Computed values

DFT (r2SCAN) gives Ni₂Ga₃ (P3̄m1) a volume per atom of 14 Å³/atom. In the lab, it shows a volume of 13.89 Å³/atom (diffraction). DFT (r2SCAN) predicts that Ca₂Pt₄Ge₃ (Cmce) has a modulus of rigidity (G) of 36 GPa and a Young's modulus of 99 GPa. r²SCAN+rVV10 gives Nb₄Pt₄In₃Ga (P4̄3m) a density of 11.09 g cm⁻³ and an atomisation energy per atom of 5.78 eV per atom. r²SCAN+rVV10 gives TiF4 (I4/mmm) (no spin) a density of 3.50 g cm⁻³ and an atomisation energy per atom of 5.30 eV per atom. In experiments on TiF4 (Pnma), the density is 2.798 g/cm³ (293.7 K) and the cohesive energy is 5.06 eV per atom (heats of formation). a learned potential, on a structure that the potential relaxed and DFT didn't gives PbHf₂₄Si₇O₆₄ (C222) a V_MLIP (MLIP-relaxed geometry, not DFT-relaxed) of 10.58 Å³/atom, a MLIP formation energy (MLIP-relaxed structure, no DFT relaxation) of -3.618 eV per atom and a machine-learned force field energy above the hull of competing phases (MLFF-optimised geometry, not optimised by DFT) of 58 meV per atom. DFT-PBEsol predicts that ThSiS₄ (P2₁/c) has a volume per atom of 22 Å³/atom. an estimate of Ce³⁺'s light (PBEsol ΔSCF and a learned potential's force constants, scaled to measurement) predicts that La₂B₄O₉ (P1̄) has an estimated Ce³⁺ 5d→4f emission energy of 3.63 eV. DFT (r2SCAN) gives La₃NiBi(100) (Pnma) a specific surface energy of 0.8 J m⁻². DFT (r2SCAN) predicts that Rh₂NbGa (Fm3̄m) has a density of 10.23 g cm⁻³, an E_hull (compound itself excluded from the hull) of 130 meV per atom, an atomisation energy per atom of 5.60 eV per atom and a total DOS at the Fermi energy of 0.89 per eV per atom. r²SCAN+U predicts that BaLa2Fe2O7 (I4/mmm) has a density of 6.57 g cm⁻³ and an E_hull (compound itself excluded from the hull) of -15 meV per atom. hybrid DFT (HSE06) predicts that PbZn2O4 (Cmmm) has a calculated E_g of 1.4 eV. DFT (r2SCAN) gives Sr3MnGe2O9 (P-3m1) a bulk modulus B_0 of 192 GPa. DFT (r2SCAN) gives Sr₂BiCuTi₂O₉ (Cc) a calculated smallest direct band-gap energy E_g,dir of 1.13 eV. DFT (r2SCAN) gives Ga₂Ge₂O₇ (C2/c) a volume per atom of 12 Å³/atom. r²SCAN+U+rVV10 gives β-Cu2V2O7 (C2/c) a modulus of rigidity (G) of 29 GPa and a Young's modulus of 77 GPa. DFT (r2SCAN) predicts that Ti₃Ni₂₀B₆C (Imm2) (treated as non-magnetic) has a density of 7.89 g cm⁻³, an atomisation energy per atom of 5.34 eV per atom and a total DOS at the Fermi energy of 0.604 per eV per atom. DFT (r2SCAN) gives SrCoGa₆(210) (P4/mmm) (treated as non-magnetic) a work function of 3.7 eV. r²SCAN+rVV10 gives Ce4Sn3 (I-43d) a volume per atom of 32 Å³/atom. hybrid DFT (HSE06) predicts that famatinite Cu3SbS4 (I-42m) has a calculated smallest direct band-gap energy E_g,dir of 0.82 eV, a calculated energy gap including spin-orbit interaction of 0.81 eV, a density of 4.64 g cm⁻³ and an E_hull (compound itself excluded from the hull) of -35 meV per atom. In experiments on Cu3SbS4 (I-42m), the band gap is 0.74 eV (famatinite, 298 K) and the density is 4.635 g/cm³ (famatinite, 300 K). a hydrogen-like model (on r²SCAN's band mass) predicts that a H interstitial (Hᵢ) in InAlO₃ (Pna2₁) (remark: a hydrogen-like estimate) has a donor ionization energy of 0.03 eV and a trap depth of the deepest defect level, relative to the nearest band edge of 0.03 eV. r²SCAN+U+rVV10 gives the (010) surface of FeReO5 (Cc) a specific surface energy of 0.5 J m⁻². DFT (r2SCAN) gives ordered Cd₀.₂₅Zn₀.₇₅O(102) (P2₁) an ionization potential of 5.7 eV. DFT (r2SCAN) predicts that LuNi₄Sn(100) (F4̄3m) (remark: on (100), nearest to Lu and Ni) has an energy barrier for NH₃ dissociation from the molecularly adsorbed state (r²SCAN) of 0.78 eV and an E_TS for NH₃ dissociation in r2SCAN of -0.35 eV. DFT (r2SCAN) gives Th₃Os₂Ir₂Si₄ (Immm) a volume per atom of 19 Å³/atom. r²SCAN+rVV10 gives Ca₂SnS₄ (Cmmm) a density of 3.12 g cm⁻³, an E_hull (compound itself excluded from the hull) of 30 meV per atom and an atomisation energy per atom of 4.48 eV per atom. Measurements on Ca2SnS4 (orthorhombic, Pnma) find a density of 2.9256 g/cm³ (calculated from X-ray cell). DFT (r2SCAN) gives ZnSiTeO₆ (P4₂nm) a ΔH_f of -1.7 eV per atom. r²SCAN+rVV10 gives P₁₅S₂ (P2₁/c) a modulus of rigidity (G) of 14 GPa and a Young's modulus of 37 GPa. hybrid DFT (HSE06) gives PbMg3Zn20O24 (R3) a ΔH_f of -1.6 eV per atom. r²SCAN+U+rVV10 predicts that TlFe(CO3)(SeO3) (R3) has a calculated smallest direct band-gap energy E_g,dir of 2.24 eV. DFT (r2SCAN) predicts that TaVN (P4/nmm) has a density of 11.81 g cm⁻³, an E_hull (compound itself excluded from the hull) of 62 meV per atom, an atomisation energy per atom of 6.81 eV per atom and a total DOS at the Fermi energy of 0.42 per eV per atom. hybrid DFT (HSE06) gives galena (PbS) a calculated smallest direct band-gap energy E_g,dir of 0.81 eV. As measured, it has a smallest direct gap of 0.41 eV (rocksalt, 300 K, direct). DFT (r2SCAN) predicts that BaLaCuO₂(BO₃) (P4bm) has a modulus of rigidity (G) of 60 GPa and a Young's modulus of 154 GPa.